Simulation summary

gold indium antimonide (AuInSb) (P3m1)
functional: OFR2
remark: doubtful: it relaxed to a cell whose proportions differ from the given one's by over 8%
volume: 24 Å³ per atom

TiIr7 (Fm-3m), +2% biaxial strain in the (001) plane
functional: DFT (PBEsol)
calculated E_gap: 0.0 eV

Ga4GeSb2Te (I-42m)
functional: HISS+SOC
elastic stiffness coefficient c44: 47.43 GPa
VRH Poisson's ratio: 0.230
longitudinal wave speed c_L in a polycrystal: 4.441 km s⁻¹
transverse sound velocity v_t of the polycrystalline aggregate: 2.629 km s⁻¹
Debye temperature Θ_D from the average sound velocity: 288.0 K

InGaZnO4 (R3m), -1.5% uniaxial strain along [11-20]
functional: r2SCAN meta-GGA
a-axis lattice constant: 3.314 Å
lattice parameter c: 25.87 Å
crystal density: 6.425 g/cm3
mean nearest-neighbor separation: 1.978 Å
distance from oxygen to the closest atom in its first coordination shell: 1.901 Å
first-shell O bond distance (max.): 2.199 Å
experiment: InGaZnO4 (amorphous): density = 5.9 g/cm³ (film, X-ray reflectivity)

FeC2N2S2 (C2/m), +1.5% uniaxial strain along [100], other dimensions held
functional: PBEsol+DMFT
remark: not the ground state
largest screened d-shell local moment in the paramagnetic phase: 3.769 μB
largest unscreened (instantaneous) d-shell local moment: 3.810 μB

PdCo8 (I4/mmm), +3% biaxial strain in the (001) plane
functional: SevenNet-0 (machine-learned potential)
strain-induced change in total energy: 9.618 meV per atom
half-trace of the in-plane stress tensor (compression negative): 4.210 GPa

calcium indium vanadium fluoride (CaInVF6) (P312), -1.5% uniaxial strain along [0001]
functional: PET-OMat-S (machine-learned potential)
volume: 18 Å³ per atom

SbGaO3 (Pcca)
functional: LDA (VWN)
harmonic mean of the directional hole effective masses: 1.005 mₑ

W-Ru-Ni compound WRu2Ni (P4/mmm), -1% uniaxial strain along [001]
functional: r2SCAN+rVV10
volume: 13 Å³ per atom

Ti-Ni compound TiNi2 (Fd-3m), +1.6% uniaxial strain along [001], other dimensions held
functional: WC
DOS within ~0.2 eV of E_F: 1.356 states/eV per atom

BaBi2O6 (P-31m)
functional: HSE06 hybrid DFT
a-axis lattice constant: 5.576 Å
lattice parameter c: 5.786 Å
crystal density: 6.941 g/cm3
mean nearest-neighbor separation: 2.168 Å
mean interatomic distance between oxygen and its 2 nearest neighbouring atoms: 2.097 Å
experiment: a = 5.575, c = 5.738 Å (synchrotron powder XRD)

cesium rubidium zinc selenide (CsRbZnSe) (F-43m)
functional: PET-OMat-S (machine-learned potential)
remark: without LO-TO splitting
highest phonon wavenumber at q = 0 (without LO–TO splitting): 79 1/cm

Hf2TaC3 (P-3m1)
functional: DFT-LDA
volume: 12 Å³ per atom

thallium bismuth sulfide (TlBiS2) (R-3m), at 1 GPa
functional: r2SCAN meta-GGA
volume: 27 Å³ per atom
experiment: TlBiS2 (R-3m) at ambient pressure: volume = 26.59 Å³/atom (295 K, diffraction)

IrPdSi2 (Pmn21)
functional: HSE06 hybrid DFT
calculated E_gap: 0.0 eV

CsTiO6Cl (P312)
functional: DFT-LDA
remark: doubtful
harmonic mean of the directional hole effective masses: 2.864 mₑ